MoBr6 (space group R-3), at 8 GPa
functional: DFT (LDA)
cell volume per atom: 21.8 Å³/atom

LiCu2SbS4 (space group I-4)
functional: PET-OMat-S (machine-learned potential)
cell volume per atom: 20.4 Å³/atom

InGaSSe (space group P3m1), -1.5% biaxial strain in the (0001) plane
functional: DFT (LDA)
cell volume per atom: 23.7 Å³/atom

Ba3PtO4 (space group I4/mmm, No. 139)
functional: DFT-PBEsol
cell volume per atom: 17.6 Å³/atom

A15 Nb3Ir, under biaxial strain of +0.5% in the (001) plane
functional: AM05
cell volume per atom: 16.9 Å³/atom
observed: unstrained Nb3Ir (Pm-3n): volume 16.92 Å³/atom (diffraction)

KB3S5 (space group P1, No. 1), under uniaxial strain of +2.4% in the [010] direction
functional: BEEF-vdW
cell volume per atom: 21.8 Å³/atom

Ni2S (space group Cmcm, No. 63)
functional: r²SCAN+rVV10
cell volume per atom: 14.0 Å³/atom

MnAl2S2Se2 (space group P1)
functional: BEEF-vdW
cell volume per atom: 24.1 Å³/atom